First-principles data

Experimentally, Sm2O3 (C2/m) has a volume of 14.97 Å³/atom (diffraction). With r2SCAN meta-GGA, we obtain for hexagonal Sm2O3 (P-3m1) a cell volume per atom of 14.5 A^3/atom.

With HSE06 hybrid DFT, we obtain for a Be-for-Si substitution in TaSi2 (P3212) (substitution level 1/18) a ΔE_sub of 0.50 eV.

With r2SCAN meta-GGA, we obtain for Pd5Ir(11-20) (P-6m2) (4.1 Å thick layer) a surface formation energy of 1.90 J m-2.

With DFT (PBEsol), we obtain for the (110) surface of CoPt4 (I4/m) (4.3 Å film) a surface formation energy of 2.56 J m-2.